First-principles data

the nickel chromium oxide NiCr$_{3}$O$_{6}$ (R3, #146) was studied in r²SCAN+U, where its bulk modulus B equals 227 GPa.

Within r²SCAN+rVV10, CuInSiTe$_{4}$ (I$\bar{4}$, #82) is found to have an ab-plane effective electron mass of 0.54 m_0 and an electron mass parallel to the c-axis of 0.66 m_0.

Co6NiRh (P-6m2) was studied in r²SCAN, where its DOS at E$_{F}$ equals 0.83 per eV per atom.

Within r²SCAN, the Zr-Pt-Au compound Zr$_{2}$Pt$_{9}$Au (P4/mmm, #123) is found to have a bulk modulus B of 233 GPa.

the cesium lithium plutonium oxide Cs$_{2}$Li$_{2}$PuO$_{4}$ (C2/m, #12) was studied in HSE, where its calculated E$_{g}$^dir equals 3.55 eV.

Within r²SCAN, the Ti-Co-In compound Ti$_{12}$CoIn$_{3}$ (P4/mmm, #123) is found to have a worst-axis resistivity scaling figure of merit ρ$_{0}$ × λ of 29.0 ×10⁻¹⁶ Ω m² and a spin polarization of the current of 17 %.

Ba4MgGa3 (Pmm2) was studied in r²SCAN, where its mean Bader charge on barium atoms equals 1.02 e, its mean Bader charge on magnesium atoms equals 0.36 e and its mean Bader charge on gallium atoms equals -1.49 e.

In the lab, KMnF4 (P21/c) shows an ordered moment of 2.83 μB (for Mn, 1.5 K, neutron powder diffraction). Within HSE, KMnF4 (P21/c) is found to have a maximum absolute local magnetic moment on Mn (atomic-sphere integration) of 3.26 Bohr magnetons.

Within r²SCAN, Sc2RhPdGa4 (Amm2) is found to have an average QTAIM atomic volume of Sc of 11.5 Å^3, an average QTAIM atomic volume of Rh of 21.5 Å^3, an average QTAIM atomic volume of Pd of 21.1 Å^3 and an average QTAIM atomic volume of Ga of 16.9 Å^3.

Within r²SCAN, the Ba-Pd-Cu compound Ba$_{2}$Pd$_{3}$Cu (R$\bar{3}$m, #166) (remark: metallic, and in good metals electrons carry most of the heat) is found to have a B/G of 3.22, a longitudinal sound velocity of 3.47 km/s, a S-wave velocity V$_{S}$ of 1.63 km/s, an average acoustic velocity of 1.83 km/s, a θ$_{Debye}$ of 197 K and a κ$_{ph}$,min of 0.49 W m⁻¹ K⁻¹.

Within r²SCAN, the scandium magnesium indium nitride Sc$_{2}$MgInN (P4/mmm, #123) is found to have a Re(ε) at 633 nm of 9.3 and an imaginary part of the dielectric function at 633 nm of 15.

Within r²SCAN+rVV10, the In-Ga-Bi compound InGaBi (P2$_{1}$/m, #11) is found to have an average QTAIM atomic volume of In of 25.4 Å^3, an average QTAIM atomic volume of Ga of 20.4 Å^3 and an average QTAIM atomic volume of Bi of 31.0 Å^3.

Within r²SCAN, the Sc-Pd-Ag compound Sc$_{6}$Pd$_{5}$Ag (Immm, #71) is found to have a hyperbolic spectral bandwidth Δ(ħω) of 0.00 eV and an average interband ε₂ between 800 and 2500 nm of 9.7.

the Rh-Hf-In compound Rh$_{2}$HfIn (P4/mmm, #123) was studied in r²SCAN, where its unscreened Drude plasma frequency ħω_p equals 4.35 eV, its smallest eigenvalue of the unscreened plasma frequency tensor equals 1.72 eV, its energy of the lowest plasmon mode equals 12.86 eV, its percentage of solar radiation absorbed by an opaque slab equals 49 %, its fraction of daylight transmitted by a 10-nm-thick film equals 27 % and its hyperbolic spectral bandwidth Δ(ħω) equals 0.29 eV.

Within r²SCAN, V3Sb2S6 (P63/mcm) is found to have a DOS at E$_{F}$ of 0.25 per eV per atom.

Within r²SCAN, SiO$_{2}$ (silicon dioxide) (P6$_{2}$22, #180) is found to have an average QTAIM atomic volume of Si of 2.7 Å^3 and an average QTAIM atomic volume of O of 19.1 Å^3.